First-principles data

Calculations on PbSn2HgTe4 (Pmmm, no. 47) with SevenNet-0 (machine-learned potential) yield a V/N of 32.6 Å3/atom.
With MACE-MPA-0 (machine-learned potential), we obtain for Sb4SiSe8 (F-43m) a V/N of 30.9 Å3/atom.
Calculations on In3GaAlSb5 (Imm2, no. 44) with MACE-MPA-0+D3(BJ) (machine-learned potential) yield a V/N of 32.2 Å3/atom.
Experimentally, Ti (P63/mmc) has a volume of 17.66 Å³/atom (diffraction). With r2SCAN, we obtain for Ti (P6/mmm, no. 191) a V/N of 17.0 Å3/atom.
Calculations on CdSnO3 (R3c, no. 161) with SevenNet-0 (machine-learned potential) yield a V/N of 13.0 Å3/atom.
As measured, YH3O3 (P63/m) has a volume of 8.59 Å³/atom (diffraction). With LDA, we obtain for hexagonal YH3O3 (P63/m) a V/N of 8.0 Å3/atom.
Calculations on ZrTa2Si2 (P4/mbm, no. 127) with r2SCAN yield a V/N of 16.5 Å3/atom.
Calculations on AlGeO3 (P-31m, no. 162) with r²SCAN+D3(BJ)-ATM yield a V/N of 11.6 Å3/atom.
Calculations on ordered CdS0.75Te0.25 (Cm, no. 8) with r2SCAN yield a V/N of 27.7 Å3/atom.
With LDA, we obtain for Cs2K2CdAsP (R3m, no. 160) a V/N of 38.3 Å3/atom.
With PBEsol, we obtain for La4Pt2AuPb (Pmm2) a V/N of 26.9 Å3/atom.
Calculations on IrRhGa8Al2 (I422) with PBEsol yield a V/N of 16.3 Å3/atom.
Calculations on Hf3Zr3S2Se10 (Cm, no. 8) with PET-OMAD-S+D3(BJ) (machine-learned potential) yield a V/N of 22.2 Å3/atom.
With PBEsol, we obtain for CoPtSn8 (C222, no. 21) a V/N of 22.4 Å3/atom.
Calculations on BaMn2Ge2 (I4/mmm, no. 139) with PET-OMat-S (machine-learned potential) yield a V/N of 21.7 Å3/atom.
With PBEsol, we obtain for Ge2Sb2SeTe4 (Cm, no. 8) a V/N of 29.0 Å3/atom.
With vdW-DF, we obtain for CaHfN2 (R-3m) a V/N of 13.5 Å3/atom.
With PBEsol, we obtain for WPt2Ni (I4/mmm, no. 139) a V/N of 13.9 Å3/atom.
With r2SCAN, we obtain for La2SnO (P4/nmm, no. 129) a V/N of 26.7 Å3/atom.
With TM, we obtain for La2Ni2O5 (P4_2/m, no. 84) a V/N of 13.1 Å3/atom.
With PBEsol, we obtain for MgInVCl6 (P312, no. 149) a V/N of 25.7 Å3/atom.
With MACE-MPA-0 (machine-learned potential), we obtain for NaAg2Bi3ZrS8 (C2/m, no. 12) a V/N of 24.3 Å3/atom.
Calculations on FrAgF5 (C2/m, no. 12) with PET-MAD-S 1.6 (machine-learned potential) yield a V/N of 18.4 Å3/atom.
In experiments on Ba2YNbO6 (Fm-3m), the volume is 14.99 Å³/atom (diffraction). Calculations on cubic double perovskite Ba2YNbO6 with r2SCAN yield a V/N of 15.1 Å3/atom.
With PBEsol, we obtain for PbCd3Se2Te2 (Pmm2) a V/N of 33.7 Å3/atom.
Calculations on Sc5SbAs3S (Imm2, no. 44) with MACE-MPA-0 (machine-learned potential) yield a V/N of 21.1 Å3/atom.
With PBEsol, we obtain for Hf2VSi2Ge (Cmmm, no. 65) a V/N of 15.8 Å3/atom.
With r²SCAN+D3(BJ), we obtain for TeSePtS6 (Cm, no. 8) a V/N of 22.0 Å3/atom.
With PBEsol, we obtain for Mg5La4Y (P4/mmm, no. 123) a V/N of 29.2 Å3/atom.
With r2SCAN, we obtain for Li2MgSnS4 (Pc, no. 7) a V/N of 22.2 Å3/atom.
With HSE06, we obtain for K3Ag3SbAs (R3m, no. 160) a V/N of 30.4 Å3/atom.
When AgInTe2 (I-42d) is measured, the volume is 33.02 Å³/atom (diffraction). Calculations on AgInTe2 (I-42d, no. 122) with SOGGA yield a V/N of 32.6 Å3/atom.